Simulation summary

## HgCdS2 (P63mc), (10-10) surface, 7.2 Å film
HSE06@PBE results
theoretical energy gap: 1.68 eV

## orthorhombic GeS, two-dimensional structure, thickness of 3 layers
DFT (LDA) results
theoretical energy gap: 1.29 eV
measured: GeS (Pnma): band gap = 1.6 eV (nanostructure, 60 layers, absorption edge)

## tetragonal ordered Ba0.5Sr0.5O(110) surface (P4/mmm), t_film = 5.4 Å
PBE0@PBE results
theoretical energy gap: 3.65 eV

## TiPtSi (Pnma), (001) surface, 18.3 Å film
DFT-HSE06 results
theoretical energy gap: 0.00 eV

## rhombohedral hafnium molybdenum iron antimonide HfMoFe2Sb2(11-20) surface (R3m), t_film = 8.4 Å
RPBE+U results
remark: doubtful
theoretical energy gap: 0.00 eV

## GeSnSTe (Amm2), sheet, 1 layer
rev-vdW-DF2 results
theoretical energy gap: 0.59 eV

## MgPbSSe (R3m), (11-20) surface, 8.1 Å film
HSE06@PBE results
theoretical energy gap: 2.61 eV

## monoclinic ordered Zr0.5Ti0.5O2 (P2_1)
DFT-HSE06 results
theoretical energy gap: 4.12 eV
measured: Zr0.5Ti0.5O2 (alloy, Pbcn): band gap = 3.65 eV (diffuse reflectance at room temperature)

## YScAl2N4 (Cmmm)
DFT-r2SCAN results
theoretical energy gap: 1.26 eV

## monoclinic ordered SnPb3Se2.5Te0.5S (Pm)
DFT-PBEsol results
remark: doubtful: the gap is so narrow that the bands may be crossed or inverted
theoretical energy gap: 0.07 eV

## rhombohedral PbSiC2 (R3m)
HSE06@PBE results
theoretical energy gap: 1.33 eV

## strontium palladium oxide Sr2PdO3, thin (001)-oriented layer, roughly 13 angstroms thick
optB88-vdW results
theoretical energy gap: 0.25 eV